r2SCAN gives Al$_{2}$RaGe$_{2}$ in #129 a crystallographic density D$_{x}$ of 5.89 g/cc, an energy relative to the most stable decomposition products of 146 meV atom⁻¹, a cohesive energy (E$_{coh}$) of 3.57 eV/atom and a total DOS at the Fermi energy of 0.34 per eV per atom.

r²SCAN+U gives rhombohedral lanthanum cobaltite (without spin polarization) an average volume per atom of 11.0 Å^3/atom. Experimentally, LaCoO3 (Pm-3m) has a volume of 11.15 Å³/atom (diffraction).

VASP (PBEsol with hybrid band edges) predicts that aluminum-doped 4H-SiC with a doping concentration of 10^18.1 cm⁻³, grown at 1300 °C and anion share 1 has a log10 p (cm^-3) of 15.95, an acceptor binding energy of 0.354 eV, a log10 of the compensating charge density in e/cm³ of 13.48 and a chemical-potential supersaturation of -0.388 eV.

r2SCAN gives rubidium metaborate (RbBO$_{2}$) in #167 a crystallographic density D$_{x}$ of 3.30 g/cc, an energy relative to the most stable decomposition products of -51 meV atom⁻¹ and a cohesive energy (E$_{coh}$) of 5.60 eV/atom.

Our DFT code (r²SCAN) gives ZnTe with 10% CdTe, doped with 10^17.05 cm⁻³ P, grown at 750 °C with anion share 0.4 and 10^0 bar of hydrogen, annealed at 400 °C (remark: in holes, at the solubility limit) a log10 of the doping limit in cm⁻³ of 19.86.

r²SCAN+rVV10 gives SnZnMgSe$_{4}$ in #82 a ΔH$_{f}$ of -0.80 eV/atom.

HSE06 predicts that Tl2CdO2Cl4 in Cm has a calculated band gap of 2.01 eV.

Our DFT code (r²SCAN) gives a solid solution of 32 mol% AlAs in GaAs, Be-doped at a level of 10^17.4 cm⁻³, after growth at 700 °C with anion share 0.5 (remark: in holes, at the solubility limit) a log10 of the doping limit in cm⁻³ of 20.12.